{"compound": "Au2Mo2CO2", "space_group": "No. 164", "method": "r2SCAN meta-GGA", "calculated VBM–CBM gap [eV]": 0.00}
{"compound": "Li2Na3KSb2", "space_group": "No. 166", "method": "HSE06 hybrid DFT", "calculated VBM–CBM gap [eV]": 1.76}
{"compound": "BiLa3S6", "space_group": "No. 11", "method": "r2SCAN meta-GGA", "calculated VBM–CBM gap [eV]": 0.99}
{"compound": "holmium dititanate", "space_group": "No. 227", "method": "HSE06 hybrid DFT", "remark": "4f levels left out", "calculated VBM–CBM gap [eV]": 4.48}
{"compound": "GaInTeSe", "space_group": "No. 187", "method": "HSE06 hybrid DFT", "calculated VBM–CBM gap [eV]": 1.26}
{"compound": "CuRhMg2Sb2", "space_group": "No. 122", "method": "HSE06 hybrid DFT", "calculated VBM–CBM gap [eV]": 0.00}
{"compound": "Zn4NH4O2F5", "space_group": "No. 6", "method": "HSE06 hybrid DFT", "calculated VBM–CBM gap [eV]": 4.54}
{"compound": "Al2AsP", "space_group": "No. 122", "method": "r2SCAN+rVV10", "calculated VBM–CBM gap [eV]": 1.78}
{"compound": "magnesium hafnate", "space_group": "No. 33", "method": "HSE06 hybrid DFT", "calculated VBM–CBM gap [eV]": 6.45}
{"compound": "LiCaZnAlO4", "space_group": "I-4", "method": "r2SCAN meta-GGA", "calculated VBM–CBM gap [eV]": 3.98}
{"compound": "Ni2Y2O7", "space_group": "No. 74", "method": "HSE06 hybrid DFT", "calculated VBM–CBM gap [eV]": 1.63}
{"compound": "Mg8B12O25Te", "space_group": "No. 215", "method": "HSE06 hybrid DFT", "calculated VBM–CBM gap [eV]": 5.15}
{"compound": "Hf5Sc17CsSe24S12", "space_group": "No. 10", "method": "r2SCAN+rVV10", "calculated VBM–CBM gap [eV]": 0.97}
{"compound": "PtMg2O4", "space_group": "No. 8", "method": "HSE06 hybrid DFT", "calculated VBM–CBM gap [eV]": 2.70}
{"compound": "half-Heusler TiCoSb", "space_group": "F-43m", "method": "HSE06 hybrid DFT", "calculated VBM–CBM gap [eV]": 1.42}
{"compound": "WAg2Se4", "space_group": "No. 121", "method": "HSE06 hybrid DFT", "calculated VBM–CBM gap [eV]": 1.70}
{"compound": "WCu2O4", "space_group": "No. 13", "method": "HSE06 hybrid DFT", "calculated VBM–CBM gap [eV]": 2.76, "experiment": "WCu2O4 (P1): band gap 1.97 eV (powder, diffuse reflectance)"}
{"compound": "GeSi11C12", "space_group": "P31m", "method": "HSE06 hybrid DFT", "calculated VBM–CBM gap [eV]": 3.16}
{"compound": "Al3BC3", "space_group": "No. 161", "method": "r2SCAN meta-GGA", "calculated VBM–CBM gap [eV]": 1.38}
{"compound": "ZnLa2SrO5", "space_group": "No. 140", "method": "HSE06 hybrid DFT", "calculated VBM–CBM gap [eV]": 4.79}
{"compound": "TaKSeS", "space_group": "No. 186", "method": "HSE06 hybrid DFT", "calculated VBM–CBM gap [eV]": 1.21}
{"compound": "WV15Mg31CuO72", "space_group": "No. 143", "method": "HSE06 hybrid DFT", "calculated VBM–CBM gap [eV]": 2.05}
{"compound": "MoV2TiO10", "space_group": "No. 7", "method": "HSE06 hybrid DFT", "calculated VBM–CBM gap [eV]": 3.27}
{"compound": "Al2Ca3Te2O12", "space_group": "No. 1", "method": "HSE06 hybrid DFT", "calculated VBM–CBM gap [eV]": 4.14}
{"compound": "Hf6PbO13", "space_group": "No. 2", "method": "HSE06 hybrid DFT", "calculated VBM–CBM gap [eV]": 3.95}
{"compound": "W2Al3Bi3S13", "space_group": "No. 149", "method": "HSE06+D3", "calculated VBM–CBM gap [eV]": 1.34}
{"compound": "BiSb2AsO6", "space_group": "No. 2", "method": "HSE06 hybrid DFT", "calculated VBM–CBM gap [eV]": 3.46}
{"compound": "Mg7PbAg16Ge8Se32", "space_group": "No. 81", "method": "HSE06 hybrid DFT", "calculated VBM–CBM gap [eV]": 1.19}
{"compound": "Ni3In2Sb", "space_group": "Immm", "method": "DFT-LDA", "calculated VBM–CBM gap [eV]": 0.00}
{"compound": "LiMgAlP2", "space_group": "P21/c", "method": "HSE06 hybrid DFT", "calculated VBM–CBM gap [eV]": 2.22}
{"compound": "InZn8Mg3Te12", "space_group": "No. 1", "method": "HSEsol", "calculated VBM–CBM gap [eV]": 1.01}
{"compound": "CuGe12Si16P3", "space_group": "No. 1", "method": "HSE06 hybrid DFT", "calculated VBM–CBM gap [eV]": 0.59}